## monoclinic TiWO5 (C2, No. 5)
HSE06 results
theoretical energy band gap: 3.44 eV

## PX-phase PbTiO3, (110) plane strained biaxially by -1%
PBEsol results
volume: 14.3 Å³ per atom
experiment: unstrained PbTiO3 (I4/m): volume 14.65 Å³/atom (293 K, diffraction)

## monoclinic TaNb3O8 (P2/m, No. 10)
SCAN results
remark: doubtful: it includes the strain energy of another functional's geometry
formation energy from the elements: -2.82 eV atom⁻¹

## TiZrPTe2, ultrathin sheet, uniaxial strain of +4.8% in the sheet plane, transverse to the shortest primitive vector, no Poisson relaxation
rSCAN results
E_vac − E_F: 5.24 eV

## tetragonal YPd3Ge (P4mm, No. 99), (001) plane strained biaxially by +2%
PBEsol results
DOS within ~0.2 eV of E_F: 0.550 states/eV per atom
E_strain: 5.772 meV per atom
mean biaxial stress (tension positive): 2.416 GPa

## hexagonal ScN (P63mc, No. 186), at the lattice parameters of InN
PBEsol results
mean nearest-neighbour distance: 2.148 Å
mean distance d_avg of the 4 nearest atoms from the Sc site: 2.161 Å

## SiGe (Cm)
GFN1-xTB (tight binding) results
volume: 24.0 Å³ per atom

## FePd (C2/m)
PBE results
theoretical energy band gap: 0.00 eV

## hexagonal MoVS2Se2 (P-6m2, No. 187), (0001) plane strained biaxially by +0.75%
PBE+D3(BJ) results
lattice strain perpendicular to the (0001) planes: -0.318 %

## θ-Al2O3, under +3.38% shear between [001] and [010]
PBE+D3(BJ) results
theoretical energy band gap: 4.49 eV
experiment: unstrained Al2O3 (θ, C2/m): band gap 7.4 eV

## hexagonal Nb5MoN6 (P-6m2, No. 187), (0001) plane strained biaxially by -2%
CHGNet 0.3.0 (machine-learned potential) results
volume: 10.6 Å³ per atom

## tetragonal Pb2ZrTiO6 (P4mm, No. 99)
PET-OMat-S (machine-learned potential) results
volume: 14.3 Å³ per atom

## orthorhombic ZnInAlO4 (Imma, No. 74)
PBEsol results
effective mass of electrons: 0.25 m₀

## HgCuTa2O6 (R32)
PBE results
DOS at the Fermi level: 0.159 states/eV per atom

## tetragonal Li2PdH4 (I4/mmm, No. 139)
r2SCAN results
K_0: 32 GPa

## monoclinic Nb2MoVSe8 (Pm, No. 6)
revTPSS results
remark: doubtful: it includes the strain energy of another functional's geometry
formation energy from the elements: -0.54 eV atom⁻¹

## trigonal MgCd2ZnS4 (P3m1, No. 156), uniaxially strained by -0.8% along [11-20]
PET-OMat-S (machine-learned potential) results
volume: 23.8 Å³ per atom

## KLaNb2O6 (P4/mmm)
PBEsol results
mass per unit volume: 5.918 g/cc
mean nearest-neighbour distance: 2.159 Å
unit-cell edge length a: 4.024 Å
lattice parameter c: 7.968 Å
mean distance d_avg of the 6 nearest atoms from the Nb site: 2.010 Å

## 4H-SiC (P63mc, No. 186), (0001) plane strained biaxially by -3%
PBEsol results
lowest ω_opt(Γ) (< 0 if imaginary): 186.9 cm-1
average high-frequency dielectric constant: 7.131
experiment: unstrained SiC (4-layer polytype, P63mc): electronic permittivity 6.78 (along c, fit to measured refractive indices)

## rhombohedral CoNiSi2As2 (R3m, No. 160)
PET-OMat-S (machine-learned potential) results
remark: doubtful: it relaxed to a cell whose proportions differ from the given one's by over 8%; without LO-TO splitting
maximum zone-center phonon frequency (no LO-TO splitting): 298 cm-1

## rhombohedral SnPbSi6 (R3m, No. 160)
PET-MAD-S 1.6 (machine-learned potential) results
lowest ω_opt(Γ) (< 0 if imaginary): 69.65 cm-1

## monoclinic Sb2FeNiS2 (Pm, No. 6)
PBEsol results
remark: doubtful
DOS within ~0.2 eV of E_F: 0.672 states/eV per atom

## hexagonal YZn5 (P6/mmm, No. 191)
WC results
DOS within ~0.2 eV of E_F: 0.316 states/eV per atom

## monoclinic TiSiO4 (P2, No. 3), under 5 GPa pressure
PBEsol results
remark: doubtful
effective mass of electrons: 2.82 m₀